Simulation summary

compound & symmetry & system & method & remark & result & experimental value \\
\hline
L12-ordered CuPt$_3$ & - & - & rev-vdW-DF2 & doubtful & D(E) averaged from about 0.4 eV below to about 0.4 eV above E$_F$ 0.845 states/eV per atom & - \\
CaY2InO & P4/mmm & - & LDA & - & formation enthalpy -1.66 eV/atom & - \\
trigonal Ti$_5$HfC$_6$ & P$\bar{3}$m1 & - & PBEsol & - & bulk modulus 262 GPa & - \\
Sc3InAl2N6 & P-3m1 & - & WC & doubtful: it includes the strain energy of another functional's geometry & formation enthalpy -1.63 eV/atom & - \\
orthorhombic HfSc$_2$N$_2$ & Immm & - & r2SCAN & - & density 7.063 g/cm³; mean NN distance 2.212 Å; a-axis lattice constant 3.197 Å; b-axis lattice constant 4.485 Å; unit-cell edge length c 9.721 Å; avg. NN distance at the Hf site (4 neighbors) 2.244 Å & - \\
rhombohedral TiMg$_2$GeSe$_6$ & R3 & - & r2SCAN & without LO-TO splitting & highest optical phonon frequency at Γ 273 cm^-1 & - \\
Ga5P2As2Sb & R3m & on the lattice of In5P2As2Sb & r2SCAN & without LO-TO splitting & highest optical phonon frequency at Γ 284 cm^-1 & - \\
Sc3MgGa2 & P4/mmm & - & rVV10 & - & D(E) averaged from about 0.2 eV below to about 0.2 eV above E$_F$ 0.678 states/eV per atom & - \\
trigonal AgInSe$_2$ (silver indium selenide) & P3m1 & - & PET-OMat-S (machine-learned potential) & - & V/N 29.3 Å³ per atom & AgInSe2 (I-42d): volume 27.27 Å³/atom (diffraction) \\
CaPbTeBr2 & P2/m & - & TASK & - & electron effective mass 0.43 m_0 & - \\
rhombohedral Sc$_3$S$_2$ & R$\bar{3}$m & - & HSE12 & - & D(E) averaged from about 0.2 eV below to about 0.2 eV above E$_F$ 0.472 states/eV per atom; Voigt–Reuss–Hill shear modulus 59.47 GPa; Young's modulus E in the Hill approximation 147.0 GPa; C11 176.2 GPa; C12 35.10 GPa; C13 63.10 GPa & - \\
alpha-carbon monoxide & - & at 0.5 gigapascals & HSE06+D3 & - & density 1.167 g/cm³; mean NN distance 1.131 Å; shortest O nearest-neighbour distance 1.131 Å; distance from O to its farthest first-shell neighbor 1.131 Å & CO (α, P213) at ambient pressure: density 1.028 g/cm³ (21 K) \\
tetragonal Au$_3$Zr$_2$Ag & P4/mmm & - & LDA & - & D(E) averaged from about 0.2 eV below to about 0.2 eV above E$_F$ 0.870 states/eV per atom & - \\
tetragonal TaScMg & I4mm & - & r2SCAN & - & D(E) averaged from about 0.2 eV below to about 0.2 eV above E$_F$ 0.499 states/eV per atom; mean Fermi speed 2.553 10⁵ m/s; isotropically averaged Drude plasma energy 2.631 eV; in-plane Drude plasma frequency 2.951 eV; c-axis unscreened plasma energy 1.832 eV; mean ρ$_0$ × λ over crystal directions 24.12 10⁻¹⁶ Ω m² & - \\
tetragonal InZrSc$_2$ & P4/mmm & - & AM05 & - & V/N 22.4 Å³ per atom & - \\
cubic CuRh$_2$Ge & Fm$\bar{3}$m & - & mBEEF & - & calculated electronic band gap 0.00 eV & - \\
ScInS2 & R-3m & - & PBEsol & without LO-TO splitting & highest optical phonon frequency at Γ 316 cm^-1 & - \\
rhombohedral GaIn$_3$P$_3$As & R3m & - & HSE06 & - & calculated minimum direct band gap 0.838 eV & - \\
Cd3Hg3Se2Te4 & Cm & - & r2SCAN & without LO-TO splitting & highest optical phonon frequency at Γ 173 cm^-1 & - \\
SrMgCu & P4/nmm & - & r2SCAN & - & calculated electronic band gap 0.00 eV & - \\
SrLi$_{2}$SiTe$_{4}$ & I222 & - & PET-OMat-S (machine-learned potential) & - & lowest optical phonon frequency at Γ (imaginary shown as negative) 42.37 cm^-1 & - \\
orthorhombic SbO$_2$At & Cmcm & (001) in-plane biaxial strain of +2% & HSE06+D3(BJ) & - & calculated electronic band gap 0.00 eV & - \\
tetragonal RhAl (rhodium aluminide) & P4/mmm & constrained to the AgAl lattice & r2SCAN & - & basal-plane ρλ 10.30 10⁻¹⁶ Ω m²; ρλ along the c-axis 6.479 10⁻¹⁶ Ω m² & - \\
monoclinic Bi$_6$ZrHf$_2$Ca$_3$ & C2/m & - & PBEsol & - & D(E) averaged from about 0.4 eV below to about 0.4 eV above E$_F$ 0.313 states/eV per atom; maximum phonon frequency at Γ (simulation cell) 182.6 cm^-1; enthalpy of mixing ΔH$_{mix}$ from the R$\bar{3}$m end members CaZrBi$_2$ and CaHfBi$_2$ -0.108 meV atom⁻¹ & - \\
Zn2ScPd3 & P4/mmm & - & PET-OMAD-S (machine-learned potential) & - & bulk modulus 135 GPa & - \\
monoclinic Zn$_2$HgCdTeSe$_3$ & Cm & - & HSE06 & - & density 6.091 g/cm³; mean NN distance 2.546 Å; a-axis lattice constant 15.82 Å; b-axis lattice constant 4.263 Å; unit-cell edge length c 7.392 Å; conventional-cell β 117.8 deg & - \\
cubic AlCuIrMg & F$\bar{4}$3m & - & r2SCAN & - & density 9.170 g/cm³; mean NN distance 2.623 Å; a-axis lattice constant 6.059 Å; avg. NN distance at the Cu site (8 neighbors) 2.623 Å & - \\
MoPt2-type Ni$_2$V & - & - & r2SCAN & - & D(E) averaged from about 0.2 eV below to about 0.2 eV above E$_F$ 0.819 states/eV per atom; mean Fermi speed 3.619 10⁵ m/s & - \\
NbWTe₄ & Cm & - & HSE06 & doubtful: it includes the strain energy of another functional's geometry & formation enthalpy -0.33 eV/atom & - \\
Ruddlesden-Popper Ba2SnO4 & I4/mmm & - & r2SCAN & - & lowest optical phonon frequency at Γ (imaginary shown as negative) 90.73 cm^-1; Tr(κ$_L$)/3 at 300 K 6.207 W/mK; phonon thermal conductivity along the c-axis at 300 K 4.939 W/mK; direction-averaged lattice contribution to the thermal conductivity at 300 K with every element isotopically pure 6.239 W/mK & - \\
cubic Pd$_2$YMg & Fm$\bar{3}$m & - & r2SCAN & - & V/N 18.9 Å³ per atom & - \\
orthorhombic ZnIrMg & Imma & - & r2SCAN & - & V/N 15.6 Å³ per atom & - \\